Formula	Space group	Case	experiment	Functional	Remark	Result
C14 HfFe2	P63/mmc	-	HfFe2 (MgCu2 type, Fd-3m): saturation moment per atom 0.973 μB	DFT-PBE	-	magnetic moment 1.0 μB/atom
Ga2NP	P3m1	-1% isotropic strain within the (0001) plane	-	PET-OMat-S (machine-learned potential)	-	energy relative to the unstrained cell 2.221 meV/atom; mean in-plane stress, positive in tension -2.215 GPa
alpha-PbF2	Pnma	-	volume 15.91 Å³/atom (diffraction)	PET-OMat-S (machine-learned potential)	-	volume 17 Å³/atom
SnSb2Te4	-	atomically thin sheet, under an in-plane biaxial strain of +3%	-	HSE06@PBE	-	computed smallest direct gap 0.939 eV
HfCo3B2	P6/mmm	-	-	revPBE	-	computed band gap 0.0 eV
Ge4SSe2Te	Pm	-1% uniaxial strain along [100]	-	PBE0@PBE	doubtful: the k-points may have missed a band edge, or a crossing of bands	computed band gap 1.7 eV
W2CO	P-6m2	-	-	DFT-PBE	-	volume 11 Å³/atom
ScInN2	P4/mmm	-0.5% uniaxial strain along [110]	-	PET-MAD-S 1.6 (machine-learned potential)	-	volume 12 Å³/atom
W2Mo3N5	P-6m2	uniaxial [0001] strain of +0.8%	-	DFT-PBE	-	uniaxial stress, positive in tension 4.319 GPa
h-boron nitride	P6_3/mmc	-	-	DFT (LDA)	doubtful	hole mass (harmonic mean over directions) 0.888 m_e
Ta2V3Si	P6_3/mmc	-	-	DFT-r2SCAN	-	lattice constant a 4.922 Å; lattice constant c 8.351 Å; density 10.29 g/cm³; mean distance to the nearest neighbour 2.587 Å; shortest distance from Ta to its first shell of neighbours 2.888 Å; longest distance from Ta to its first shell of neighbours 3.147 Å
NbWS2Se2	P-6m2	uniaxial [11-20] strain of -1.5%	-	PBE+D3(BJ)	-	lattice constant c 12.42 Å; density 7.269 g/cm³; mean distance to the nearest neighbour 2.493 Å; shortest distance from Nb to its first shell of neighbours 2.561 Å; longest distance from Nb to its first shell of neighbours 2.570 Å; mean transverse strain 0.324 %